Computed values

At the PBEsol level, IrCu2Al3 (space group Fmm2) shows a formation enthalpy of -0.25 eV atom⁻¹.
At the HSEsol level, Sr2ZrSnO6 (space group Fm-3m) shows a calculated E_gap of 5.73 eV.
According to PBE, LiCdC12 (space group P6/mmm) (remark: doubtful) has a mass density of 2.256 g/cm³, a c of 12.14 angstrom and a mean bond length between the Cd site and its 12 nearest neighbours of 4.349 angstrom.
At the PBEsol level, NbMoCN (space group C2) (-1% biaxial strain in the (001) plane) shows an a-axis lattice constant of 6.300 angstrom, a lattice constant b of 5.003 angstrom, a c of 5.863 angstrom, a mass density of 8.657 g/cm³, a mean nearest-neighbour distance of 2.164 angstrom and a distance from carbon to the closest atom in its first coordination shell of 2.157 angstrom.
At the PBE+U level, Cu2FeO3 (space group Pc) shows a formation enthalpy of -1.12 eV atom⁻¹.
At the LDA level, copper(I) chromite (space group C2/m) shows a maximum atom-resolved spin moment of 2.840 μB. In the lab, CuCrO2 (R-3m) shows an ordered moment of 2.8 μB (for Cr, give or take 0.2, the largest moment of an elliptical helix, at 5 K, by neutron diffraction, on a single crystal).
According to MACE-MPA-0 (machine-learned potential), Li3AuB4C4 (space group P2/m) has a mean atomic volume of 8.6 Å3/atom.
According to PET-OMat-S+D3(BJ) (machine-learned potential), ScTaCl8 (space group P2) has a mean atomic volume of 26.4 Å3/atom.
At the r2SCAN level, vacancy-ordered double perovskite cesium hexaiodoplatinate(IV) shows a formation enthalpy of -1.13 eV atom⁻¹.
At the r2SCAN level, BaAl4 (space group I4/mmm) shows an average DOS within approximately ±0.2 eV of the Fermi level of 0.243 states/eV per atom and a melting point of 1308 K. When it is measured, the melting point is 1097 °C.
According to PBEsol, SrIn2Ag (space group P4/mmm) (uniaxial ε_[100] = +3%, ε_⊥ = 0) has a mean nearest-neighbour distance of 3.109 angstrom, a distance from strontium to the closest atom in its first coordination shell of 3.472 angstrom and a largest Sr–ligand distance in the first coordination shell of 3.958 angstrom.
At the PBEsol level, Ni2AuSn (space group Fm-3m) shows a B_0 of 174 GPa.
At the PBEsol level, NaAgH2O2 (space group Pma2) (+1.2% isotropic strain within the (010) plane) shows a largest O–ligand distance in the first coordination shell of 0.989 angstrom and a (010) out-of-plane strain of -0.830 %.
According to PBEsol, ordered Co2Si0.25Ge0.75 (space group Imm2) (under an applied pressure of 4 GPa) has a mean atomic volume of 10.7 Å3/atom.
At the MACE-MPA-0 (machine-learned potential) level, a two-dimensional (2D) nanosheet of GeGa2Te4 shows a min. optical phonon freq. at Γ (imag. as negative) of -49.96 1/cm.
At the PET-OMat-S (machine-learned potential) level, InGaN2 (space group Pmmn) shows a mean atomic volume of 13.4 Å3/atom.